PBE gives the (11-20) surface of PbSiC2 (P3m1) (3.4 Å film) an ionization potential of 4.82 eV. In experiments on Se (P3121), the volume is 27.26 Å³/atom (diffraction). PET-OMat-S+D3(BJ) (machine-learned potential) gives Se (selenium) (P3_121, #152) a cell volume per atom of 25.3 Å^3/atom. r2SCAN gives W at the Sb position in rosiaite-type lead metaantimonate (sublattice concentration 1/12) a total spin moment ms of the cell of 1 μ_B. LDA gives Mo2VTiS8 (P-1, #2) a DOS near EF (about ±0.4 eV) of 0.614 states/eV per atom and a largest local magnetic moment (spin contribution) of 0.001 μ_B. PBE gives a PbTaSe2(11-20) slab (P-6m2, #187) (thickness t = 5.2 Å) (remark: doubtful) a DOS near EF (about ±0.2 eV) of 0.649 states/eV per atom. HSE06@PBE predicts that LiNaSe (F-43m, #216) has a calculated minimum vertical band gap of 3.354 eV. PBE predicts that a (100) thin film of WP (tungsten phosphide) (about 9 Å thick, with nitrogen in place of the outermost phosphorus) has an E_vac − EF of 4.69 eV. PBE gives ordered Ta0.5Nb0.5P (P-6m2, #187) an a of 3.322 Å and a lattice parameter c of 6.683 Å. PW91 gives a β-NaFeO2-type magnesium silicon nitride(100) slab (thickness t = 8.0 Å) (remark: doubtful: it includes the strain energy of another functional's geometry) a γ_surf of 1.84 J m-2. PBE gives Sr3CrN3 (P63/m) a DOS near EF (about ±0.4 eV) of 0.271 states/eV per atom. PBE predicts that the (111) surface of C (Fd-3m) (10.3 Å film, hydrogen-capped) has a film thickness t between the outermost non-hydrogen atom centers of 8.721 Å and a minimum interatomic distance excluding H atoms of 1.537 Å. PBE predicts that LiAlO2 (lithium aluminum oxide) (P4_12_12, #92) has a calculated electronic band gap of 4.79 eV. PBE+D3(BJ) gives a sheet of TiS2 (P-3m1) (3 layers) a cleavage energy Ecl of 0.57 J m-2. PBE predicts that a neutral vacant Sn site in a sheet of Sn2GeSe6 (27-atom supercell) has a calculated max. energy gap near EF of 0.445 eV and a calculated energy of the lowest unoccupied state relative to the highest occupied state of 0.445 eV. WC predicts that a neutral vacant B site (next to 5 B and 1 P) in B6P (boron subphosphide) (R-3m, #166) (in the phosphorus-rich limit, using a cell of 28 atoms) (remark: doubtful: it includes the strain energy of another functional's geometry) has a defect formation energy of 4.63 eV. PBE predicts that neutral interstitial C in W2CSi (P6_3/mmc, #194) (32-atom supercell) has a DOS near EF (about ±0.4 eV) of 0.502 states/eV per atom. In experiments on InN (P63mc), the volume is 15.39 Å³/atom (diffraction). PET-OMat-S (machine-learned potential) predicts that InN (F-43m) has a cell volume per atom of 16.1 Å^3/atom. PBE predicts that Ag2Na3Cl5 (C2/m, #12) has a Debye temperature from elastic constants of 205.1 K. PBEsol predicts that the (0001) surface of ZrTi3 (P63/mmc) (9.4 Å film) has a DOS near EF (about ±0.2 eV) of 1.605 states/eV per atom. HSE06 gives the (010) surface of AlBN2 (Pmc21) (15.1 Å film) a calculated minimum vertical band gap of 3.365 eV. PET-MAD-S 1.6 (machine-learned potential) gives Zn4SiGe3N8 (P1, #1) a K0 of 185 GPa. PBEsol gives Al4AsP2Sb (Amm2, #38) a calculated electronic band gap of 0.40 eV. SevenNet-l3i5 (machine-learned potential) predicts that Ta2ZrSi9C12 (P31m, #157) has an isotropic aggregate VS of 4.194 km/s and a Debye temperature from elastic constants of 616.3 K. vdW-DF-cx predicts that a neutral vacant Si site in TaSiC2 (P3m1, #156) (36-atom supercell, elemental reference states) (remark: doubtful: it includes the strain energy of another functional's geometry) has a defect formation energy of 3.56 eV.